First-principles data

- La4IrSeS2 (P2/m): MACE-MPA-0 (machine-learned potential) cell volume per atom 27.0 A^3/atom
- Fe₆BSi₂ (P-62m), -1.5% equibiaxial strain in (0001): PET-OMat-S (machine-learned potential) cell volume per atom 10.6 A^3/atom
- F (R-3m), at p = 4 GPa: HSE06+D3 (remark: doubtful: two programs disagree under rVV10) cell volume per atom 12.1 A^3/atom
- Mn₂CoGe (F-43m), at p = 4 GPa: SevenNet-l3i5 (machine-learned potential) cell volume per atom 11.6 A^3/atom
- C₄H₅NO₄S (P-1): r2SCAN+rVV10 cell volume per atom 9.7 A^3/atom [observed: volume 10.29 Å³/atom (150 K, diffraction)]
- Pt4CuZn3 (I4/mmm), -1.5% biaxial strain in the (110) plane: PET-OMat-S (machine-learned potential) cell volume per atom 14.2 A^3/atom
- YIrAgAl5 (C2/m), +2% uniaxial strain along [010]: HSE06 hybrid DFT cell volume per atom 18.4 A^3/atom
- C6F4I2 (P21/c), at 1 GPa: HSE06+D3 cell volume per atom 17.0 A^3/atom [observed: C6F4I2 (P21/c) at ambient pressure: volume 17.39 Å³/atom (180 K, diffraction)]
- CoPtNi₂Si₄ (I4mm), ordering with I4mm symmetry, 20% of pairs unlike: SG4 cell volume per atom 11.9 A^3/atom
- TiMnO4 (P21/c), +1% biaxial strain in the (001) plane: r2SCAN meta-GGA cell volume per atom 10.0 A^3/atom
- ordered BaCaCdAs₀.₅P₀.₅Bi (Cm): DFT (PBEsol) cell volume per atom 30.1 A^3/atom
- NaAu₃HfTe₄ (P-43m), +1.2% equibiaxial strain in (001): HSE06 hybrid DFT cell volume per atom 31.6 A^3/atom
- Pb₂HfSe₄ (I4/mmm): DFT (PBEsol) cell volume per atom 28.1 A^3/atom
- Co₃Ni₅ (I-4m2): DFT (PBEsol) cell volume per atom 10.4 A^3/atom
- SrPbIn2Al2Te8 (P422): OFR2 cell volume per atom 33.7 A^3/atom
- NaHg₂GaS₄ (I-42m): DFT (PBEsol) cell volume per atom 24.4 A^3/atom
- Hf₄Si₂CN (P-3m1): optB88-vdW cell volume per atom 15.3 A^3/atom
- Nb₃B₄ (Immm), +1.6% equibiaxial strain in (010): r2SCAN meta-GGA cell volume per atom 10.7 A^3/atom [observed: unstrained Nb3B4 (Immm): volume 10.97 Å³/atom (diffraction)]
- Zr2TiSn2Se10 (P3m1), -2.4% uniaxial strain along [1-100]: HSE06+D3 cell volume per atom 25.2 A^3/atom
- Pt₃Se₄Te₂ (Cm), at p = 6 GPa: rev-vdW-DF2 cell volume per atom 20.3 A^3/atom
- Mg₂TiSiN₄ (Pmn2₁): SevenNet-l3i5 (machine-learned potential) cell volume per atom 11.7 A^3/atom
- Co₇Ni₃ (C2/m): SevenNet-l3i5 (machine-learned potential) cell volume per atom 10.8 A^3/atom
- Mg₂V₂O₇ (P-1), +3% equibiaxial strain in (001): r2SCAN meta-GGA cell volume per atom 12.5 A^3/atom [observed: unstrained Mg2V2O7 (P-1): volume 12.13 Å³/atom (diffraction)]
- W6PtRh (P4/mmm): r2SCAN meta-GGA cell volume per atom 15.5 A^3/atom